Calculated properties

[r²SCAN] MgZr (P-3m1): phonon-limited basal-plane resistivity at room temperature = 44.83 micro-ohm cm, c-axis ρe-ph at room temperature = 57.51 micro-ohm cm, total EPC strength λ = 0.607, electron mean free path at room temperature = 6.342 nm
[r²SCAN] hexagonal Ta₄GaInC₂ (P6̄m2, hexagonal), keeping the Ta₄GaAlC₂ lattice: phonon-limited basal-plane resistivity at room temperature = 14.28 micro-ohm cm, c-axis ρe-ph at room temperature = 73.09 micro-ohm cm, total EPC strength λ = 0.386, electron mean free path at room temperature = 7.529 nm
[GGA-PBEsol] tetragonal CaRhGeSi₂ (I4mm, tetragonal), keeping the SrRhGeSi₂ lattice: phonon-limited basal-plane resistivity at room temperature = 39.51 micro-ohm cm, c-axis ρe-ph at room temperature = 32.74 micro-ohm cm, total EPC strength λ = 0.598, electron mean free path at room temperature = 5.161 nm
[r²SCAN] trigonal LaAu₂AgZn₂ (P3̄m1, trigonal), keeping the SrAu₂AgZn₂ lattice: phonon-limited basal-plane resistivity at room temperature = 30.54 micro-ohm cm, c-axis ρe-ph at room temperature = 98.95 micro-ohm cm, total EPC strength λ = 1.037, electron mean free path at room temperature = 3.790 nm
[r²SCAN] tetragonal HfTaV₂Ge₂ (P4mm, tetragonal): phonon-limited basal-plane resistivity at room temperature = 20.08 micro-ohm cm, c-axis ρe-ph at room temperature = 53.09 micro-ohm cm, total EPC strength λ = 0.268, electron mean free path at room temperature = 8.169 nm
[r²SCAN] tetragonal BaSr₃Zn₂ (P4mm, tetragonal): phonon-limited basal-plane resistivity at room temperature = 34.13 micro-ohm cm, c-axis ρe-ph at room temperature = 48.84 micro-ohm cm, total EPC strength λ = 0.317, electron mean free path at room temperature = 6.626 nm
[GGA-PBEsol] Ga2NAs (P3m1), -0.5% biaxial strain in the (0001) plane: phonon-limited basal-plane resistivity at room temperature = 32.93 micro-ohm cm, c-axis ρe-ph at room temperature = 59.23 micro-ohm cm, total EPC strength λ = 0.277, electron mean free path at room temperature = 12.20 nm
[r²SCAN] tetragonal Ru₄Zn₂GaGe (P4/mmm, tetragonal): phonon-limited basal-plane resistivity at room temperature = 14.66 micro-ohm cm, c-axis ρe-ph at room temperature = 15.14 micro-ohm cm, total EPC strength λ = 0.535, electron mean free path at room temperature = 4.054 nm
[r²SCAN] tetragonal Ni₅GeSi (P4/mmm, tetragonal): phonon-limited basal-plane resistivity at room temperature = 16.66 micro-ohm cm, c-axis ρe-ph at room temperature = 13.61 micro-ohm cm, total EPC strength λ = 0.109, electron mean free path at room temperature = 18.23 nm
[r²SCAN] hexagonal Ti₄AuGaC₂ (P6̄m2, hexagonal): phonon-limited basal-plane resistivity at room temperature = 41.84 micro-ohm cm, c-axis ρe-ph at room temperature = 84.62 micro-ohm cm, total EPC strength λ = 1.579, electron mean free path at room temperature = 3.700 nm
[r²SCAN] infinite-layer SrCuO₂ (P4/mmm, tetragonal): phonon-limited basal-plane resistivity at room temperature = 7.219 micro-ohm cm, c-axis ρe-ph at room temperature = 849.6 micro-ohm cm, total EPC strength λ = 0.151, electron mean free path at room temperature = 20.36 nm
[r²SCAN] trigonal TaZrC (P31m, trigonal), keeping the TaNbC lattice: phonon-limited basal-plane resistivity at room temperature = 78.14 micro-ohm cm, c-axis ρe-ph at room temperature = 71.38 micro-ohm cm, total EPC strength λ = 0.504, electron mean free path at room temperature = 3.140 nm
[r²SCAN] tetragonal Ag₄Sc (I4/m, tetragonal): phonon-limited basal-plane resistivity at room temperature = 9.999 micro-ohm cm, c-axis ρe-ph at room temperature = 9.551 micro-ohm cm, total EPC strength λ = 0.167, electron mean free path at room temperature = 17.49 nm
[r²SCAN] Ti2InN (R3m): phonon-limited basal-plane resistivity at room temperature = 27.01 micro-ohm cm, c-axis ρe-ph at room temperature = 73.88 micro-ohm cm, total EPC strength λ = 0.420, electron mean free path at room temperature = 5.414 nm
[GGA-PBEsol] WP (I41md): phonon-limited basal-plane resistivity at room temperature = 27.25 micro-ohm cm, c-axis ρe-ph at room temperature = 22.67 micro-ohm cm, total EPC strength λ = 0.634, electron mean free path at room temperature = 4.726 nm; vs expt.: WP (Pnma): electron–phonon coupling constant = 0.453 (single crystal, by McMillan's formula, McMillan formula); WP (orthorhombic MnP-type (B31), Pnma): resistivity = 40 μΩ cm (single crystal, 295 K, four-probe resistivity)
[r²SCAN] trigonal Mg₂Pd₃Sn (P3̄m1, trigonal): phonon-limited basal-plane resistivity at room temperature = 8.644 micro-ohm cm, c-axis ρe-ph at room temperature = 8.217 micro-ohm cm, total EPC strength λ = 0.337, electron mean free path at room temperature = 13.24 nm
[r²SCAN] tetragonal CaPt₂B₂C (I4/mmm, tetragonal): phonon-limited basal-plane resistivity at room temperature = 16.14 micro-ohm cm, c-axis ρe-ph at room temperature = 17.33 micro-ohm cm, total EPC strength λ = 0.225, electron mean free path at room temperature = 19.25 nm
[r²SCAN] hexagonal BaNi₃Li₂ (P6/mmm, hexagonal): phonon-limited basal-plane resistivity at room temperature = 26.65 micro-ohm cm, c-axis ρe-ph at room temperature = 45.40 micro-ohm cm, total EPC strength λ = 0.289, electron mean free path at room temperature = 7.500 nm
[GGA-PBEsol] Sr2Y (R-3m) (remark: doubtful): phonon-limited basal-plane resistivity at room temperature = 139.7 micro-ohm cm, c-axis ρe-ph at room temperature = 142.7 micro-ohm cm, total EPC strength λ = 0.539, electron mean free path at room temperature = 1.710 nm
[r²SCAN] TaNi (P4/nmm): phonon-limited basal-plane resistivity at room temperature = 13.34 micro-ohm cm, c-axis ρe-ph at room temperature = 23.12 micro-ohm cm, total EPC strength λ = 0.337, electron mean free path at room temperature = 7.800 nm
[r²SCAN] rhombohedral TaNb₃C₃ (R3m, rhombohedral) (remark: doubtful): phonon-limited basal-plane resistivity at room temperature = 81.33 micro-ohm cm, c-axis ρe-ph at room temperature = 129.5 micro-ohm cm, total EPC strength λ = 0.468, electron mean free path at room temperature = 5.389 nm
[r²SCAN] Ta2TiMo3 (P4/mmm): phonon-limited basal-plane resistivity at room temperature = 13.82 micro-ohm cm, c-axis ρe-ph at room temperature = 16.05 micro-ohm cm, total EPC strength λ = 0.763, electron mean free path at room temperature = 4.646 nm
[r²SCAN] Zr₂InC MAX phase: phonon-limited basal-plane resistivity at room temperature = 11.03 micro-ohm cm, c-axis ρe-ph at room temperature = 62.82 micro-ohm cm, total EPC strength λ = 0.179, electron mean free path at room temperature = 14.02 nm
[r²SCAN] TiCu2Sb (P4/mmm): phonon-limited basal-plane resistivity at room temperature = 15.31 micro-ohm cm, c-axis ρe-ph at room temperature = 26.04 micro-ohm cm, total EPC strength λ = 0.251, electron mean free path at room temperature = 8.354 nm